formula & space group & method & result & measured \\
\hline
Cs2Au2Cd3 & C2/m, No. 12 & r2SCAN meta-GGA & unscreened plasma frequency 3.69 eV; square root of the mean-square Fermi velocity 7.16 ×10⁵ m/s; product of resistivity and mean free path 28.3 ×10⁻¹⁶ Ω m²; min. plasma freq. 1.74 eV; largest principal value of ωp 4.80 eV; ρλ product along the best axis 18.0 ×10⁻¹⁶ Ω m² & - \\
Ba3SrCo4O12 & Pm, No. 6 & r2SCAN+U & ΔHf -1.9 eV atom⁻¹ & - \\
InSn3Te4 & P4/mmm, No. 123 & r2SCAN+rVV10 & mean atomic volume 31 Å3/atom & - \\
C8H16N2O12Se2V2 & P-1, No. 2 & r2SCAN+rVV10 & principal component of the electric field gradient at the nitrogen site -2.29 ×10²¹ V/m²; EFG asymmetry parameter η at the N site 0.13; absolute value of eQV_zz/h at the nitrogen nucleus 1.13 MHz; highest N NQR frequency 0.886 MHz; principal component of the electric field gradient at the vanadium site 3.70 ×10²¹ V/m²; EFG asymmetry parameter η at the V site 0.13 & - \\
BaIn2HfF8 & P2/m, No. 10 & r2SCAN meta-GGA & ΔHf -3.3 eV atom⁻¹ & - \\
TaNbSe4 & P-6m2, No. 187 & r2SCAN+rVV10 & width of the hyperbolic frequency range 0.02 eV; mean ε2 over 800–2500 nm (interband only, no Drude term) 2.3 & - \\
Ba3LaNb3O12 & R3m, No. 160 & r2SCAN meta-GGA & calculated Eg (direct) 3.29 eV & Ba3LaNb3O12 (R-3): band gap 4.07 eV (powder, diffuse reflectance onset) \\
TiRh2Cd & P4/mmm & r2SCAN meta-GGA & mean atomic volume 15 Å3/atom & - \\